Simulation summary

As measured, NiBr2 (R-3m) has a volume of 24.21 Å³/atom (diffraction). With rev-vdW-DF2, we obtain for NiBr2 (space group P42/mnm) (remark: doubtful: a missing or small moment may come from starting with too little spin, or none) an atomic volume of 21.8 Å3/atom.
In the lab, unstrained W0.5Mo0.5S2 (alloy, P63/mmc) shows a band gap of 1.4 eV (photoluminescence at ambient conditions). Calculations on ordered W0.5Mo0.5S2 (space group P-6m2, no. 187) ((0001) in-plane biaxial strain of -1%) with GW (G0W0 from PBE) yield a computed band gap E_g of 1.29 eV.
With PET-OMat-S (machine-learned potential), we obtain for rock-salt CuO an incompressibility of 169 GPa.
Experiment gives HfO2 (phase not stated) a density of 10.2 g/cm³. With DFT-PBEsol, we obtain for rutile HfO2 an a-axis lattice constant of 4.811 Å, a lattice constant c of 3.198 Å, a ρ_calc of 9.444 g/cm3, a ⟨d_NN⟩ of 2.076 Å, a smallest first-neighbour distance of oxygen of 2.076 Å and a maximum first-shell bond length around oxygen of 2.077 Å.